Computed values

ScBN2 (space group Cm); rVV10; calculated density 3.541 g/cm^3; average nearest-neighbour interatomic distance 1.716 Å; lattice parameter a 24.46 Å; lattice constant b 2.836 Å; c 4.537 Å; angle between the a and c axes of the conventional cell 92.65 °
rutile NbO2; PBEsol; calculated density 5.968 g/cm^3; average nearest-neighbour interatomic distance 2.008 Å; lattice parameter a 4.910 Å; c 2.884 Å; avg. NN distance at the Nb site (6 neighbors) 2.039 Å [experimental value: density = 5.9 g/cm³ (rutile type), a = 4.82, c = 2.98 Å (C4 (rutile type))]
PbZrO3 (space group Amm2); r2SCAN; calculated density 7.832 g/cm^3; average nearest-neighbour interatomic distance 2.102 Å; lattice parameter a 4.138 Å; lattice constant b 5.895 Å; c 6.022 Å; shortest interatomic distance involving Pb 2.355 Å [experimental value: a = 4.134, b = 5.89, c = 5.897 Å (diffraction, on the paper's own axes); PbZrO3 (Pbam): density = 8.3 g/cm³]
Al2S2Se (space group P-3m1); PBE+D3(BJ); calculated density 2.976 g/cm^3; average nearest-neighbour interatomic distance 2.267 Å; lattice parameter a 3.646 Å; c 9.549 Å; avg. NN distance at the Al site (4 neighbors) 2.300 Å
WN (space group P63mc); PBEsol; calculated density 16.42 g/cm^3; average nearest-neighbour interatomic distance 2.154 Å; lattice parameter a 5.673 Å; c 5.741 Å; avg. NN distance at the W site (6 neighbors) 2.180 Å [experimental value: WN (phase not stated): density = 15940 kg/m³]
Pb2ZrSnO6 (space group Pmm2); PBEsol; calculated density 8.550 g/cm^3; average nearest-neighbour interatomic distance 2.122 Å; lattice parameter a 4.099 Å; lattice constant b 8.155 Å; c 4.185 Å; avg. NN distance at the Zr site (5 neighbors) 2.055 Å
CoCuSi2 (space group Pmn21); PBE; calculated density 5.902 g/cm^3; average nearest-neighbour interatomic distance 2.294 Å; lattice parameter a 3.390 Å; lattice constant b 5.210 Å; c 5.693 Å; avg. NN distance at the Cu site (10 neighbors) 2.523 Å
HfPbGeSiO8 (space group P-1); LDA; calculated density 8.007 g/cm^3; average nearest-neighbour interatomic distance 1.858 Å; lattice parameter a 4.623 Å; lattice constant b 5.476 Å; c 5.480 Å; avg. NN distance at the Pb site (6 neighbors) 2.139 Å
GaAl3Sb4 (space group Cc); r2SCAN; calculated density 4.503 g/cm^3; average nearest-neighbour interatomic distance 2.668 Å; lattice parameter a 15.12 Å; lattice constant b 8.730 Å; c 7.559 Å; angle between the a and c axes of the conventional cell 109.5 °
Pd2FeCo (space group Pmm2); PBE; calculated density 9.987 g/cm^3; average nearest-neighbour interatomic distance 2.627 Å; lattice parameter a 2.699 Å; lattice constant b 4.350 Å; c 4.640 Å; avg. NN distance at the Pd site (12 neighbors) 2.687 Å
ScB3N4 (space group C2/m); r2SCAN+D3(BJ); calculated density 2.777 g/cm^3; average nearest-neighbour interatomic distance 1.539 Å; lattice parameter a 28.61 Å; lattice constant b 2.595 Å; c 4.298 Å; angle between the a and c axes of the conventional cell 90.41 °
SnSi2 (space group I4/mmm); PBE; calculated density 4.896 g/cm^3; average nearest-neighbour interatomic distance 2.681 Å; lattice parameter a 3.379 Å; c 10.39 Å; shortest interatomic distance involving Sn 3.000 Å